Calculated properties

formula, space group, system, theory, remark, result, lab value
Nb4SeS, #74, -, HSE06+D3(BJ), -, formation energy per atom -0.77 eV atom⁻¹, -
EuHfS3, #62, "(001) slab, 12.9 Å film", r²SCAN, -, theoretical bandgap energy 0.19 eV, -
cubic perovskite barium zirconate, -, "Co substitutional on Zr (Co_Zr), 1 in 8", PBEsol+SOC, -, max. abs. orbital moment on a single atom 0.393 μ_B, -
SrAgAl6, #123, -, r²SCAN, -, a-axis length 4.424 angstrom; unit-cell parameter c 8.459 angstrom, -
Ca7Sn2GeN2, #65, "neutral Sn on the Ca site (Sn_Ca) (site 1 of 4), 24-atom cell", HSE03, -, average DOS within approximately ±0.4 eV of the Fermi level 0.162 states/eV per atom, -
magnesium heptaboride (MgB7), #74, "Hg substitutional on B (Hg_B) (site 1 of 5), 1 in 28", PBEsol, -, theoretical widest DOS gap near the Fermi level E_F 0.641 eV; theoretical gap between the highest occupied and lowest unoccupied levels 0.000 eV, "undoped MgB7 (Imma): band gap = 1.9 eV (single crystal, UV-vis spectroscopy)"
Pd2Ni2Zn3, #166, "(10-11) slab, 7.0 Å film", MACE-MPA-0 (machine-learned potential), -, surface energy γ 1.49 J/m², -
Zn2Au10Ga9Sb9, #157, close pair, PBEsol, doubtful: the reference from which the result counts may be unsound, binding energy E_b of the defect pair (negative for attraction) -0.097 eV, -